Computed values

| Compound | Symmetry | Case | Theory | Remark | Result | expt. |
|---|---|---|---|---|---|---|
| Tl₃SI | C2/m, monoclinic | - | rev-vdW-DF2 | - | E_form -0.4 eV/atom | - |
| Ca3Fe2Ge3O12 | Ia-3d | - | r2SCAN+U | - | cell volume per atom 12 A^3/atom | volume 11.69 Å³/atom (300 K, diffraction) |
| CoO | P6₃/mmc, hexagonal | - | r2SCAN+U | - | density ρ 6.41 g/cm^3; decomposition energy (negative if stable) 35 meV atom⁻¹ | CoO (phase not stated): density 6.45 g/cm³ (cubic) |
| CNSeI | P2₁, monoclinic | - | r2SCAN+D4 | - | magnetic moment 0.0 μB per atom | - |
| Os₂Re₂PrB₄ | P-4, tetragonal | - | DFT (PBE) | 4f levels left out | computed electronic band gap 0.0 eV | - |
| CrNa₂F₄ | P2₁/c, monoclinic | element: Cr | PBEsol+U+V | - | average Hubbard interaction ⟨U⟩ by the linear-response (LR) method 6.15 eV; mean linear-response V (metal–ligand) 1.49 eV; d-state share of the valence band edge calculated with PBEsol+U+V 70 % | - |
| WMnPb₂O₆ | Fm-3m, cubic | - | r2SCAN+U | - | max. atomic moment 4.19 Bohr magnetons; spontaneous magnetization 0.00 T; energy by which FM order is favored over the best competing order -10 meV per magnetic atom | - |
| ZnSnSb2 | I-42d | - | hybrid DFT (HSE06) | - | computed E_g (direct) 0.49 eV | band gap 0.4 eV |
| orthorhombic FeLuO₃ | - | - | DFT (r2SCAN) | - | cell volume per atom 11 A^3/atom | volume 10.94 Å³/atom (diffraction) |
| BaSi | Cmcm | - | DFT (r2SCAN) | - | E_form -0.5 eV/atom | formation enthalpy -100.2 kJ/mol, or -0.5193 eV/atom (powder, Knudsen effusion vapour pressures) |
| FeMgNaF₆ | Pm, monoclinic | - | r2SCAN+U | - | cell volume per atom 12 A^3/atom | - |
| Mo₂Te₃S | P-1, triclinic | - | r2SCAN+D4 | - | density ρ 6.80 g/cm^3; decomposition energy (negative if stable) 26 meV atom⁻¹; density of states at the Fermi level 0.23 per eV per atom | - |
| Pd₃RbO₆ | Cm, monoclinic | - | HSE06+D3 | - | cell volume per atom 16 A^3/atom | - |
| VUS₃ | Pnma, orthorhombic | - | DFT (r2SCAN) | - | cell volume per atom 20 A^3/atom | - |
| GaAuNa₄ | I4/mcm, tetragonal | - | r2SCAN+rVV10 | - | computed electronic band gap 0.0 eV | - |
| Al₃Ni₂Ce | P6/mmm, hexagonal | - | DFT (r2SCAN) | - | elastic shear modulus 78 GPa; tensile modulus 190 GPa | - |
| Ba2Pt9Ag2Hg6 | R-3m | no spin | DFT (r2SCAN) | - | E_form -0.4 eV/atom | - |
| GaCuCl₄ | I-4, tetragonal | - | DFT (PBE) | - | E_form -1.0 eV/atom | - |
| InAsF6 | R-3m | - | hybrid DFT (HSE06) | - | computed E_g (direct) 4.90 eV | - |
| Au4I3Cl | Cmm2 | - | rev-vdW-DF2 | - | cell volume per atom 31 A^3/atom | - |
| LuCoTeO6 | P312 | - | hybrid DFT (HSE06) | - | computed E_g (direct) 4.72 eV; density ρ 7.35 g/cm^3 | - |
| LuPt2Sn | P63/mmc | - | DFT (r2SCAN) | - | magnetic moment 0.0 μB per atom | - |
| Cr₂Mn₃O₈ | C2/m, monoclinic | - | DFT (r2SCAN) | - | magnetic moment 0.0 μB per atom | - |
| V₄Cr₂C₃H₃ | C2/m, monoclinic | spin polarization neglected | DFT (r2SCAN) | - | cell volume per atom 8 A^3/atom | - |
| Mn₃As₂ | Pmc2₁, orthorhombic | - | DFT (r2SCAN) | - | max. atomic moment 4.04 Bohr magnetons; spontaneous magnetization 0.00 T; magnitude of the spin polarization at the Fermi level 0.0 %; energy by which FM order is favored over the best competing order -307 meV per magnetic atom | Mn3As2 (C2/m): ordered moment 4.48 μB (for Mn, give or take 0.13, the largest of four Mn sites, at 3 K, by neutron diffraction, on a powder), net moment 0.198 μB/atom (in a field of 10 kOe, at a low temperature, by magnetometry, on a powder) |
| SnBaTl₂Te₄ | I-42m, tetragonal | - | r2SCAN+rVV10 | - | elastic shear modulus 8 GPa; tensile modulus 21.6 GPa | - |
| Hf₈Lu₃La₅O₂₈ | C2, monoclinic | - | r2SCANh | - | cell volume per atom 14 A^3/atom | - |
| TaLaBa₂O₆ | P2₁/c, monoclinic | - | DFT (PBE) | - | cell volume per atom 16 A^3/atom | - |
| Ni₂K₃O₄ | Cmcm, orthorhombic | - | DFT (PBE) | - | cell volume per atom 17 A^3/atom | volume 16.02 Å³/atom (diffraction) |
| VTiO₃ | R3c, rhombohedral | - | PBE+U | - | cell volume per atom 11 A^3/atom | - |
| BeO | Pnnm, orthorhombic | - | DFT (r2SCAN) | - | cell volume per atom 7 A^3/atom | BeO (P63mc): volume 6.90 Å³/atom (diffraction) |
| ReGa₂O₆ | P4₂/mnm, tetragonal | - | DFT (r2SCAN) | - | maximum altermagnetic splitting ΔE_max 0.26 eV; mean altermagnetic band splitting 0.055 eV; energy of the lowest non-altermagnetic order relative to the lowest altermagnetic order 16.8 meV per magnetic atom | - |